Calculated properties

Formula  Space group  Case  Method  Remark  Result  measured
Sr2RuTiO6  P4/mmm  -  DFT (PBE)  doubtful  N(E) within ~0.2 eV of EF 0.369 states/eV per atom; spin polarization P close to the Fermi level 5.63 %; largest single-site spin moment (m_max) 0.104 Bohr magnetons  -
ordered W0.5Mo0.5Se2  P-6m2  +1.6% biaxial strain in the (0001) plane  DFT (PBEsol)  -  calculated band-gap energy 0.81 eV  W0.5Mo0.5Se2 (monolayer, P63/mmc): optical gap = 1.65 eV (monolayer, 12 K, photoluminescence)
rock-salt SnTe  -  at 6 GPa  r2SCAN meta-GGA  -  lattice constant a 6.146 Å; mass per unit volume 7.047 g/cc; average nearest-neighbor distance ⟨dNN⟩ 3.073 Å; shortest Sn–neighbor distance in the first coordination shell 3.073 Å; longest center-to-vertex distance in the Sn coordination polyhedron 3.073 Å; volumetric strain -10.22 %  SnTe (Fm-3m) at ambient pressure: a = 6.313 Å (300 K); SnTe (cubic, Fm-3m) at ambient pressure: density = 6.45 g/cm³
Zr3Nb3C4  P-3m1  at 5 GPa  DFT (PBE)  -  N(E) within ~0.2 eV of EF 0.458 states/eV per atom  -
ordered GaAs0.25Sb0.75  R3m  +4.5% biaxial strain in the (0001) plane, other dimensions held  MACE-MPA-0+D3(BJ) (machine-learned potential)  -  elastic strain energy 41.66 meV/atom; average in-plane stress (σxx + σyy)/2 (tensile > 0) 4.948 GPa  -
CoAgTe4  P2_1/c  -  PET-OMat-S (machine-learned potential)  -  min. optical phonon freq. at Γ (imag. as negative) 39.21 cm-1  -
NbW2IrO8  Cmmm  +2.25% shear strain between [100] and [010]  DFT (PBE)  -  calculated band-gap energy 0.00 eV  -
ordered W0.5Mo0.5N  Pmm2  -  DFT (PBEsol)  -  bulk modulus 387 GPa  -
SnPt2S6  P-31m  -  PBE+D3(BJ)  -  elastic modulus C13 18.26 GPa; elastic modulus C33 25.80 GPa; elastic modulus C44 8.30 GPa; Poisson's ratio (Hill) 0.261  -
S  P3221  -  r2SCAN meta-GGA  doubtful: it relaxed to a cell whose proportions differ from the given one's by over 8%  Voigt–Reuss–Hill shear modulus 6.46 GPa; Hill-averaged Young's modulus 16.40 GPa; elastic modulus C11 7.85 GPa; elastic modulus C12 2.94 GPa; elastic modulus C13 5.44 GPa  S (Fddd): Young's modulus = 19.5 GPa; S (orthorhombic, Fddd): shear modulus = 5.3 GPa (single crystal, 298 K, isotropic average)
RbAg2FeO3  Pnma  -  PBE+U  -  lattice constant a 6.998 Å; b-axis lattice constant 6.344 Å; unit cell dimension c 10.26 Å  -
In2HfZrSi2  P-3m1  -  LAK  -  N(E) within ~0.2 eV of EF 0.621 states/eV per atom  -